1. KAgAu2Se2 (C2/m, #12): HSE06 theoretical E_g 2.13 eV
2. Zr2AlSi2 (P4/mbm, #127): PBE theoretical E_g 0.00 eV
3. Cs2O2 (Immm): HSE06 theoretical E_g 3.23 eV
4. PdTh2O5 (C2/m, #12): HSE06 theoretical E_g 1.69 eV
5. lanthanum diselenide (P21/c, #14): G0W0 with spin-orbit coupling theoretical E_g 0.83 eV; vs observed: LaSe2 (P21/c): band gap 1.06 eV (film, optical transmission)
6. Sr2GeS4 (P21, #4): HSE06 theoretical E_g 3.68 eV
7. magnesium cobalt sulfide (Fd-3m, #227): HSE06 theoretical E_g 1.93 eV
8. rock-salt caesium bromide (Fm-3m, #225): HSE06 theoretical E_g 5.57 eV; vs observed: CsBr (Pm-3m): band gap 7.3 eV